{"formula": "monoclinic CdCu2SiTeSe3", "sg": "No. 8", "xc": "DFT-HSE06", "calculated smallest direct gap [eV]": 1.38, "calculated E_g (with SOC) [eV]": 1.26}
{"formula": "LaPO4", "sg": "P21/c", "xc": "DFT-HSE06", "calculated smallest direct gap [eV]": 7.60, "D_calc [g cm⁻³]": 5.03, "ΔE vs. competing phases [meV per atom]": -160, "experiment": "band gap 8.7 eV, density 5.08 g/cm³ (monazite, calculated from cell)"}
{"formula": "CaZr2O5", "sg": "Cmcm", "xc": "DFT-HSE06", "calculated smallest direct gap [eV]": 5.98, "calculated E_g (with SOC) [eV]": 5.98}
{"formula": "orthorhombic YO4N", "sg": "No. 54", "xc": "DFT-HSE06", "calculated smallest direct gap [eV]": 4.63}
{"formula": "LiAlO2", "sg": "Pna21", "xc": "DFT-HSE06", "calculated smallest direct gap [eV]": 7.10}
{"formula": "rutile HfO2", "sg": "No. 136", "xc": "DFT-HSE06", "calculated smallest direct gap [eV]": 5.66, "experiment": "HfO2 (monoclinic, P21/c): smallest direct gap 5.61 eV (powder, 300 K, diffuse reflectance)"}
{"formula": "monoclinic HfSmF7", "sg": "No. 4", "xc": "DFT-HSE06", "remark": "4f levels left out", "calculated smallest direct gap [eV]": 9.19}
{"formula": "rhombohedral GaHgSbTe", "sg": "No. 160", "xc": "DFT-HSE06", "calculated smallest direct gap [eV]": 0.14, "calculated E_g (with SOC) [eV]": 0.00}